DFT results

YAg₂Al₃ in P6/mmm; PET-OMat-S (machine-learned potential); compression modulus: 87 GPa
Mn3Co2Ni in P4/mmm; SevenNet-l3i5 (machine-learned potential); compression modulus: 79 GPa
CrN in P-6m2; GGA-PBE; compression modulus: 355 GPa; vs measured: CrN (Pnma): bulk modulus = 243 GPa (zero-pressure modulus from compression)
CoF2 in P42/mnm; GGA-PBE; compression modulus: 103 GPa; vs measured: bulk modulus = 104 GPa (at room temperature, by x-ray diffraction under pressure)